Calculated properties

| formula | symmetry | system | lab value | theory | remark | result |
|---|---|---|---|---|---|---|
| Ga4PAsSb2 | Cm | +1.6% biaxial strain in the (001) plane, other dimensions held | - | DFT-PBEsol | - | average nearest-neighbor distance 2.486 angstrom; shortest As–X distance (X in the first shell) 2.482 angstrom; longest As–neighbour distance in the first coordination sphere 2.506 angstrom |
| Pb$_8$SSe$_7$ | Amm2, No. 38 | - | - | rev-vdW-DF2 | - | enthalpy of formation -0.57 eV atom⁻¹ |
| Ga$_2$B$_2$N$_3$Sb | Pmm2, No. 25 | - | - | PBE+D3(BJ) | - | near-Fermi-level density of states (DOS, window half-width ≈ 0.2 eV) 0.128 states/eV per atom |
| GaAl2InO6 | R3 | +0.75% shear strain between [1-100] and [0001] | - | DFT-PBEsol | - | E(ε) − E(0) 0.155 meV atom⁻¹; tangential stress 0.683 GPa |
| Ga$_3$InP$_3$As | Cm, No. 8 | - | - | optB88-vdW | - | V/N 23.3 Å³/atom |
| ZnMg$_3$O$_4$ | Cmmm, No. 65 | - | - | revPBE | doubtful: it includes the strain energy of another functional's geometry | energy relative to the R$\bar{3}$m phase -2.57 meV atom⁻¹ |
| GeBi$_2$STe$_3$ | - | sheet, uniaxial strain of +1.5% in the sheet plane, transverse to the shortest primitive vector | - | DFT (LDA) | doubtful: the gap is so narrow that the bands may be inverted | harmonic average of the effective mass of holes over crystal directions 0.406 mₑ |
| Ga3AlAs3Sb | Cm | - | - | hybrid DFT (HSE06) | - | calculated band gap 1.18 eV |
| ordered InGa₀.₅Al₀.₅S₃ | P-6m2 | external pressure of 1 GPa | - | DFT-PBEsol | - | cell length a 3.932 angstrom; length of lattice vector c 15.24 angstrom; mass density 4.221 g/cm^3; average nearest-neighbor distance 2.419 angstrom; shortest Ga–X distance (X in the first shell) 2.270 angstrom; longest Ga–neighbour distance in the first coordination sphere 2.488 angstrom |
| alpha-GeTe | R3m | +1.2% uniaxial strain along [0001] | - | HSE06@PBE | doubtful: the step to a band edge, which was taken from another method's bands, may not hold here | calculated minimum vertical band gap 0.823 eV |
| NiFe | P-6m2 | -2.4% uniaxial strain along [1-100] | unstrained NiFe (P4/mmm): volume = 11.49 Å³/atom (diffraction) | EAM (force field) | - | V/N 10.6 Å³/atom |
| rutile-type RuO$_2$ | - | - | - | DFT-PBEsol | - | near-Fermi-level density of states (DOS, window half-width ≈ 0.2 eV) 0.600 states/eV per atom |
| Pb$_3$S$_2$Te | P$\bar{3}$m1, No. 164 | - | - | DFT (LDA) | without LO-TO splitting | maximum zone-center phonon frequency (no LO-TO splitting) 224 cm-1 |
| Cu3TaSe4 | P-43m | - | - | r2SCAN+rVV10 | - | Poisson's ratio (Hill) 0.241; polycrystalline longitudinal sound velocity 3.429 km s⁻¹; S-wave velocity of the polycrystalline material 2.003 km s⁻¹; Debye temperature (elastic) 235.7 K |
| Cr3Co2ZnO8 | R-3m | - | - | PBE+U | - | largest on-site spin moment 2.880 Bohr magnetons |
| ZrV | Pm$\bar{3}$m, No. 221 | ε = +2.4% along [001], all other strain components zero | - | PBE+rVV10L | - | total magnetic moment per atom 0.00 Bohr magnetons per atom |
| rock-salt PbTe | Fm$\bar{3}$m, No. 225 | biaxially strained by +2% in the (001) plane, cell otherwise fixed | unstrained PbTe (Fm-3m): electronic permittivity = 33 (300 K), refractive index = 5.48 (at 18520 nm) | DFT-PBEsol | doubtful | mean electronic dielectric constant ε$_∞$ 28.41; isotropically averaged refractive index n(λ → ∞) 5.330 |
| Be3CS | P3m1 | - | - | PBE+D3(BJ) | - | enthalpy of formation -0.12 eV atom⁻¹ |
| Mo$_3$NbO$_8$ | C2/m, No. 12 | - | - | DFT-PBEsol | doubtful: the average over energy may be far from the value at the Fermi level itself, and can even change the other way | near-Fermi-level density of states (DOS, window half-width ≈ 0.4 eV) 0.418 states/eV per atom |
| PdPtGeSi | Pm | - | - | DFT-PBE | - | density of states at the Fermi energy 0.268 states/eV per atom |
| TiWCP | R3m | - | - | RPBE | - | near-Fermi-level density of states (DOS, window half-width ≈ 0.2 eV) 0.554 states/eV per atom; mean carrier speed at the Fermi energy 3.727 10⁵ m/s |
| Ag | - | - | volume = 17.05 Å³/atom (293 K, diffraction) | DFT-PBE | - | V/N 17.8 Å³/atom |
| PtTl4 | Im-3m | - | - | revTPSS | doubtful | near-Fermi-level density of states (DOS, window half-width ≈ 0.2 eV) 0.646 states/eV per atom |
| Pb2ZrRuO6 | P4mm | at 8 GPa | - | DFT-PBEsol | - | near-Fermi-level density of states (DOS, window half-width ≈ 0.2 eV) 0.435 states/eV per atom; enthalpy relative to the Fm$\bar{3}$m phase 28.49 meV atom⁻¹ |